Calculated properties

Within rigid-ion Morse (force field), SnGe2O6 in C2/c (+1% biaxial strain in the (001) plane) (remark: without LO-TO splitting) is found to have a highest Γ-point phonon frequency of 1024 cm-1. Within DFT-PBE, Li2ErIn in Fm-3m is found to have a mass per unit volume of 5.810 g/cc, a ⟨dNN⟩ of 3.017 Å, a unit-cell parameter a of 6.968 Å and an avg. NN distance at the Er site (8 neighbors) of 3.017 Å. Hf3NbO8 in P-4m2 (-0.8% biaxial strain in the (110) plane) was studied in DFT-r2SCAN, where its (110) out-of-plane strain equals 0.387 %. AgCuAl2 in R3m (-1% biaxial strain in the (11-20) plane) was studied in DFT-PBE (remark: doubtful), where its mean Fermi velocity ⟨vF⟩ equals 8.057 10⁵ m/s. Within revTPSS, Mg4HfSnSi2N8 in P1 (on the lattice of Mg4SnGeSi2N8) is found to have an electron effective mass of 0.33 m_0. Within PET-OMat-S (machine-learned potential), α-tungsten (+1% biaxial strain in the (001) plane) is found to have a cell volume per atom of 16.4 A^3/atom. Experiment gives unstrained W (Im-3m) a volume of 15.85 Å³/atom (diffraction). A 2D form of ordered Ge0.5Sn0.5S2 (on the lattice of GeSnSe4) was studied in DFT-PBEsol, where its lowest optical-branch frequency at the BZ center (negative for an imaginary mode) equals 85.41 cm-1. Within DFT (LDA), Mn2AuAl in Pmmm is found to have a total magnetic moment per atom of 1.38 μB per atom. Pb2NiGe2O7 in P2_12_12 was studied in PBE+U, where its E_f equals -1.78 eV atom⁻¹. Within DFT-PBEsol, NaLaTe2 in R-3m is found to have a static dielectric constant of 15.3. cubic lanthanum cobaltite (at 7.5 GPa) was studied in WC (remark: doubtful), where its total magnetic moment per atom equals 0.30 μB per atom. In experiments on LaCoO3 (perovskite, pseudocubic), the saturation moment per atom is 0.7 μB (10 K, per Co, at 25 kOe in plane; epitaxial film, tensile-strained on SrTiO3/Si(100), SQUID magnetometry). HfMoSe2Te2 in P-6m2 was studied in rev-vdW-DF2, where its E_f equals -0.71 eV atom⁻¹. Within HSE03, a 2D form of iron(II) iodide (-2.4% biaxial strain in its plane) is found to have a total magnetic moment per atom of 1.33 μB per atom. Within DFT-PBEsol, Cd2Sc2AlGaO8 in Pm is found to have an E_f of -2.46 eV atom⁻¹. Zn3Ge2 in P4/mbm (on the lattice of Hf3Ge2) was studied in DFT-r2SCAN (remark: doubtful), where its density of electronic states g(E) within roughly 0.2 eV on either side of the Fermi level equals 0.436 states/eV per atom. ordered CuAl0.5Ga0.5O2 in P-3m1 was studied in DFT (LDA), where its cell volume per atom equals 10.2 A^3/atom. ZrCrN2 in R-3m (at 6 GPa) was studied in DFT-r2SCAN, where its total magnetic moment per atom equals 0.50 μB per atom. cubic AlV2O4 was studied in MACE-MPA-0 (machine-learned potential), where its cell volume per atom equals 10.7 A^3/atom. As measured, AlV2O4 (Fd-3m) has a volume of 9.82 Å³/atom (diffraction). norsethite BaMgC2O6 in R-3c was studied in MACE-MPA-0 (machine-learned potential), where its E_f equals -2.33 eV atom⁻¹. When it is measured, the formation enthalpy is -2351 kJ/mol (298.15 K, temperature dependence of the solubility product). lithium zirconium nitride in P-3m1 (+1.5% uniaxial strain along [11-20]) was studied in PET-OMat-S+D3(BJ) (machine-learned potential), where its cell volume per atom equals 9.9 A^3/atom. Within PBE+D3(BJ), TiSSe in P3m1 (remark: without LO-TO splitting) is found to have a highest Γ-point phonon frequency of 358 cm-1. Within PET-OMat-S (machine-learned potential), ordered Ge0.25Si0.75O2 in C2/m (+2.4% biaxial strain in the (001) plane) is found to have an energy relative to the unstrained structure of 15.21 meV atom⁻¹ and an average in-plane stress (tensile positive) of 11.89 GPa. Within PBEsol+D3(BJ), ordered GaP0.4As0.4Sb0.2 in Cm (-1.5% biaxial strain in the (001) plane) (remark: doubtful) is found to have a hole conductivity effective mass (directional harmonic mean) of 0.119 m_0. Co3PtNi8 in C2/m was studied in DFT-PBEsol, where its total magnetic moment per atom equals 0.89 μB per atom.